Computed values

Within PET-OMat-S (machine-learned potential), SrCuSn [P4/nmm] is found to have a lowest optical phonon at the zone centre (negative if imaginary) of 30.21 cm⁻¹.
Au3AlRh2S6 [C2/m] was studied in PET-OMAD-S (machine-learned potential), where its shear modulus (Hill average) equals 31.69 GPa, its Young's modulus (Hill average) equals 85.93 GPa, its highest zone-centre vibration of the computed cell equals 437.2 cm⁻¹, its energy of mixing from AuRhS2 and AuAlS2 in the R-3m structure equals -17.22 meV/atom, its Poisson's ratio (Hill average) equals 0.356 and its longitudinal speed of sound in a polycrystal equals 4.321 km/s.
Within PET-OMat-S (machine-learned potential), Sb5AlN3P3 [P3m1] (on the lattice of In5AlN3P3) (remark: without LO-TO splitting) is found to have a top optical phonon of 617 cm⁻¹.
ScAl4Sb5 [I-4] was studied in SevenNet-l3i5 (machine-learned potential), where its energy of formation equals -0.2 eV per atom.
Within DFT-r2SCAN, Cs2NaRhI4Br2 [C2/m] (at the lattice parameters of Rb2NaRhI4Br2) is found to have a lowest optical phonon at the zone centre (negative if imaginary) of 24.31 cm⁻¹, a mean electronic relative permittivity of 3.829 and a long-wavelength refractive index (mean over directions) of 1.957.
CsRbBi2F8 [C2] was studied in HSE06+BSE, where its binding energy of the lowest direct exciton equals 1.383 eV, its energy of the lowest bright exciton equals 4.728 eV and its refractive index at 589 nm with excitons equals 1.791.
When CaAuLi (Pnma) at ambient pressure is measured, the band gap is 0 eV (metallic, no gap). CaAuLi [Imm2] (at 1.5 GPa) was studied in DFT-HSE06, where its computed band gap equals 0.0 eV.
Cd2Mg4S5Se [R3m] was studied in LDA+U, where its volume equals 23 Å³ per atom.
Within DFT-r2SCAN, ZrAuRh [I4mm] is found to have a density of states within about 0.2 eV of the Fermi level of 0.591 states/eV per atom, a mean Fermi velocity of 3.036 10⁵ m/s, an elastic constant C11 of 186.0 GPa, an elastic constant C12 of 196.2 GPa, an elastic constant C13 of 125.8 GPa and an elastic constant C33 of 240.8 GPa.
Within BLYP, Ba2ZrTiSe6 [Fm-3m] is found to have an energy of formation of -1.5 eV per atom.
Within DFT-r2SCAN, Rb5CuSb2 [R-3m] (remark: without LO-TO splitting) is found to have a top optical phonon of 237 cm⁻¹.
Ta4AlC2As [P-6m2] was studied in SOGGA, where its density of states within about 0.2 eV of the Fermi level equals 0.344 states/eV per atom.
V9Ti2Re [Cmmm] was studied in HSE03, where its density of states within about 0.4 eV of the Fermi level equals 1.126 states/eV per atom.
Hf2V4CN5 [P3m1] was studied in DFT-PBEsol (remark: without LO-TO splitting), where its top optical phonon equals 672 cm⁻¹.
CsSnGaCl6 [P312] was studied in PBEsol+D3(BJ), where its energy of formation equals -1.4 eV per atom.
Cu2Ga2SeTe3 [C2] ((001) biaxial strain, ε∥ = -3.6%, ε⊥ = 0) was studied in DFT-PBEsol (remark: without LO-TO splitting), where its top optical phonon equals 254 cm⁻¹.
Within DFT-HSE06, PtPbSbO6 [P312] is found to have a density of states within about 0.2 eV of the Fermi level of 0.291 states/eV per atom, a shear modulus (Hill average) of 60.21 GPa, a Young's modulus (Hill average) of 155.2 GPa, an elastic constant C11 of 264.9 GPa, an elastic constant C12 of 122.8 GPa and an elastic constant C13 of 77.79 GPa.
Ge3Ga3Sb3SeS2 [P31m] (uniaxial strain ∥ [11-20]: +2%) was studied in HSE06+D3(BJ), where its computed band gap equals 0.7 eV.
MgPb3Sn2S6 [P3m1] was studied in DFT-HSE06, where its mean electron mass equals 0.26 electron masses.
Within DFT-HSE06, CsLiPdF6 [P312] (remark: doubtful) is found to have a hole mass (harmonic mean over directions) of 5.330 m_e.
Experiment gives CoFe (Pm-3m) a volume of 11.66 Å³/atom (diffraction). CoFe [R-3m] was studied in DFT-HSE06, where its volume equals 12 Å³ per atom.
Rb2TiCl4Br2 [I4/mmm] was studied in DFT-HSE06, where its computed smallest direct gap equals 3.152 eV.
CsAgOsO4 [I-4] was studied in r2SCAN+D3(BJ), where its energy of formation equals -1.0 eV per atom.
Within DFT-r2SCAN, HfGe3O8 [Cmmm] is found to have a computed smallest direct gap of 2.638 eV.
Within SCAN, SrCdSi [P6_3/mmc] is found to have a density of states within about 0.2 eV of the Fermi level of 0.186 states/eV per atom.
Within DFT-PBEsol, Mg4SiGeO8 [F-43m] is found to have a mean electron mass of 0.36 electron masses.
Within DFT-r2SCAN, Heusler HfCu2Al [Fm-3m] is found to have an energy of formation of -0.4 eV per atom.
Within DFT-PBEsol, Ti2Mo2Ru [I4/mmm] is found to have an elastic constant C33 of 397.9 GPa, an elastic constant C44 of 91.23 GPa, a Drude plasma energy (mean over directions) of 5.447 eV, a Drude plasma energy (in the basal plane) of 6.163 eV, a resistivity times mean free path, ρλ (mean over directions) of 10.60 10⁻¹⁶ Ω m² and a resistivity times mean free path, ρλ (in the basal plane) of 8.258 10⁻¹⁶ Ω m².
In experiments on unstrained GeO2 (P42/mnm), the static permittivity is 14.5 (single crystal, in the basal plane, infrared reflectance). Within DFT-PBEsol, GeO2 [Ima2] (+2% uniaxial strain along [100], other dimensions held) is found to have a static permittivity of 4.
BaMg2H6 [P4/mmm] was studied in vdW-DF-C09, where its volume equals 14 Å³ per atom.
Within DFT-PBEsol, MgGaAlSeS2Te [P1] ((001) biaxial strain, ε∥ = +1.6%, ε⊥ = 0) (remark: without LO-TO splitting) is found to have a top optical phonon of 423 cm⁻¹.
Within DFT-r2SCAN, Ba2Ca2P2O [I4/mmm] is found to have a volume of 26 Å³ per atom.